* La3Pd2 (R-3): r²SCAN density 7.427 g/cm³, mean distance to the nearest neighbour 3.008 Å, lattice constant a 9.178 Å, lattice constant c 17.36 Å, mean distance from Pd to its 9 nearest neighbours 3.152 Å
* MoSiC2 (#186), neutral Mo vacancy defect, 32-atom cell: LDA density of states within about 0.4 eV of the Fermi level 0.409 states/eV per atom
* TiRhCoAl (#99), neutral Al vacancy defect, 32-atom cell, from the pure elements: SCAN (remark: doubtful: it includes the strain energy of another functional's geometry) defect formation energy 2.50 eV
* ellisite (Tl3AsS3) (#160): GGA-PBE calculated band gap 1.20 eV
* ordered Cd0.5Hg0.5Te (#156), (11-20) facet, 6.9 Å film: GGA-PBEsol electron affinity 3.85 eV
* In2AlNP2 (#156), (11-20) facet, 7.7 Å film: LDA electron affinity 4.67 eV
* ordered InP0.6Sb0.4 (#44): GGA-PBEsol bulk modulus 55 GPa
* PdNi (#12), neutral Pd on the Ni site (next to 7 Ni and 5 Pd), 24-atom cell: GGA-PBEsol density of states within about 0.4 eV of the Fermi level 1.429 states/eV per atom, spin polarisation near the Fermi level -55.09 %, net spin moment of the cell 12.26 μB, largest spin moment on one atom 0.842 μB
* MoRu2Al (#225), Ga incorporated on the Al sublattice, 1 in 8: GGA-PBE density of states within about 0.4 eV of the Fermi level 0.784 states/eV per atom
* NiAs2 (nickel diarsenide), (001) film, about 9 Å thick, with Pd for the outermost Ni: GGA-PBE calculated band gap 0.00 eV
* ordered Hf0.75Zr0.25Mo2 (#160), neutral Mo vacancy defect (site 2 of 4), 36-atom cell: GGA-PBEsol density of states within about 0.4 eV of the Fermi level 0.725 states/eV per atom
* ordered MoS1.5Se0.5 (#2), W incorporated on the Mo sublattice (next to 4 S and 2 Se), 1 in 8: MS2 calculated widest gap near the Fermi level 0.843 eV, calculated gap between filled and empty levels 0.843 eV; vs measured: MoS1.5Se0.5 (alloy, P63/mmc): optical gap = 1.79 eV (1 layer, photoluminescence)
* tetragonal SrTiO3 (I4/mcm), neutral O vacancy (4-fold site), 40-atom cell: GGA-PBEsol mean outward shift of the defect site's first shell of neighbours 0.092 Å, largest shift of a host atom 0.228 Å
* TiNiSi (P4/nmm), (001) surface, 18.6 Å film: GGA-PBEsol density of states within about 0.2 eV of the Fermi level 0.549 states/eV per atom
* GaBP2 (P3m1): PET-MAD-S 1.6 (machine-learned potential) (remark: without LO-TO splitting) top optical phonon 715 cm-1
* W2CrMoO12 (#38): GGA-PBEsol mean distance from Cr to its 5 nearest neighbours 1.773 Å